Task: estimate the LDA (VWN) result for In4Al2NAs5 (space group #156) (P = 4.5 GPa).
Answer: calculated band gap 0.00 eV

Q: What does rMS-RPBEl give for SrInAlF6 (space group P312)?
A: The formation energy is -3.05 eV per atom.

Task: estimate the PBEsol result for Rh3PtCu4 (space group #10) (P = 12 GPa).
Answer: density of states within about 0.2 eV of the Fermi level 0.829 states/eV per atom

Task: estimate the PBEsol result for InAu2Bi (space group #59).
Answer: volume 23.5 Å³ per atom

Task: estimate the SevenNet-0 (machine-learned potential) result for Ir2HgGa (space group #131).
Answer: formation energy 0.11 eV per atom

Q: What does PET-OMat-S (machine-learned potential) give for Sr2CuFeO3Se (space group #129)?
A: The elastic constant C44 is 37.31 GPa, the Poisson's ratio (Hill average) is 0.292, the longitudinal speed of sound in a polycrystal is 5.046 km/s, the transverse speed of sound in a polycrystal is 2.734 km/s and the elastic Debye temperature is 360.7 K.

Task: estimate the HISS result for La3Cu2Sn4 (space group C2/m) (-1% biaxial strain in the (100) plane).
Answer: volume 26.2 Å³ per atom

Task: estimate the G0W0+BSE result for CS2 (space group #136).
Answer: binding energy of the lowest direct exciton 2.278 eV, energy of the lowest bright exciton 3.643 eV and refractive index at 589 nm with excitons 1.859

Q: What does revPBE0 give for CaMnF6 (space group R-3) (remark: doubtful: it relaxed to a cell whose proportions differ from the given one's by over 8%)?
A: The calculated band gap is 6.24 eV.

Task: estimate the r2SCAN+D3(BJ) result for C2H7NS (space group Cc) (at 4.5 GPa).
Answer: volume 7.6 Å³ per atom
Experiment gives C2H7NS (Cc) at ambient pressure a volume of 9.54 Å³/atom (193 K, diffraction).

Q: What does r2SCAN give for La2Ni2O5 (space group C2/c) (at 6 GPa)?
A: The largest spin moment on one atom is 1.569 μB.

Task: estimate the mBEEF result for AgCu (space group #123).
Answer: density of states within about 0.2 eV of the Fermi level 0.286 states/eV per atom and mean Fermi velocity 10.48 10⁵ m/s

Task: estimate the HSE06 result for YHgPb (space group P63mc).
Answer: volume 26.5 Å³ per atom

Task: estimate the HISS+SOC result for Ag2Au5 (space group #166).
Answer: density of states within about 0.2 eV of the Fermi level 0.231 states/eV per atom

Q: What does r2SCAN give for Rb3CoH6 (space group Fm-3m) (+1.2% biaxial strain in the (111) plane)?
A: The median energy of the optical transitions is 6.964 eV, the energy relative to the unstrained cell is 0.535 meV/atom and the mean in-plane stress, positive in tension is 0.573 GPa.

Task: estimate the PBEsol result for Ba2Zn2GeSn (space group #187).
Answer: volume 28.7 Å³ per atom

Task: estimate the HSE06 result for Pt2Hg3Se2Te3 (space group C2/m).
Answer: calculated band gap 0.00 eV

Q: What does PET-OMAD-S (machine-learned potential) give for ordered In0.5Sc0.5N (space group #26) (using the InGaN2 cell parameters)?
A: The bulk modulus is 211 GPa.

Q: What does r2SCAN give for Pb4SSeTe2 (space group #5) (remark: doubtful)?
A: The electron effective mass is 0.19 electron masses.

Q: What does r2SCAN give for HfRhP (space group #62) ((001) plane strained biaxially by +1.5%)?
A: The density of states within about 0.4 eV of the Fermi level is 0.198 states/eV per atom, the energy relative to the unstrained cell is 7.733 meV/atom and the mean in-plane stress, positive in tension is 5.407 GPa.

Q: What does r2SCAN give for Sc3N (space group R-3c) (-1.5% biaxial strain in the (10-10) plane, other dimensions held)?
A: The mean distance to the nearest neighbour is 2.228 Å, the shortest distance from N to its first shell of neighbours is 2.222 Å and the longest distance from N to its first shell of neighbours is 2.245 Å.

Task: estimate the r2SCAN result for beta-Li3TaO4 (space group #15) (P = 10 GPa).
Answer: longest distance from O to its first shell of neighbours 2.140 Å and change in volume -7.716 %

Q: What does r2SCAN+SOC give for CdScAu (space group P-62m)?
A: The formation energy is -0.64 eV per atom.

Task: estimate the HSE06+D3(BJ) result for TaTi2S2Se4 (space group #8) (using the TaSn2S2Se4 cell parameters).
Answer: density of states within about 0.2 eV of the Fermi level 0.149 states/eV per atom, spin polarisation near the Fermi level 99.96 % and largest spin moment on one atom 0.422 μB

Task: estimate the MEAM (force field) result for Pt2Al (space group Pnma) (+0.5% biaxial strain in the (100) plane).
Answer: volume 14.6 Å³ per atom

Q: What does HSE06 give for AgGaGeSe4 (space group #82)?
A: The volume is 25.7 Å³ per atom.

Q: What does r2SCAN give for Hg3Zn5S7Se (space group #156)?
A: The lattice constant a is 3.955 Å, the lattice constant c is 26.30 Å, the density is 5.742 g/cm³ and the mean distance to the nearest neighbour is 2.383 Å.

Q: What does LDA give for D019 Fe3Ga (space group P63/mmc) (+1% uniaxial strain along [0001])?
A: The volume is 11.1 Å³ per atom.
As measured, unstrained Fe3Ga (Pm-3m) has a volume of 12.45 Å³/atom (diffraction).

Task: estimate the r2SCAN-L result for Ag3AsO4 (space group #218).
Answer: density of states within about 0.4 eV of the Fermi level 0.284 states/eV per atom

Task: estimate the PBEsol+SOC result for Y3ZrAs4 (space group Cmmm).
Answer: density of states within about 0.2 eV of the Fermi level 0.249 states/eV per atom

Q: What does MGGAC give for Mo6CoMn2Ni3 (space group #99)?
A: The density of states within about 0.4 eV of the Fermi level is 0.829 states/eV per atom, the spin polarisation near the Fermi level is 6.74 % and the largest spin moment on one atom is 3.361 μB.

Task: estimate the r2SCAN result for BaSrAg2Te2F2 (space group P4mm).
Answer: calculated band gap 1.91 eV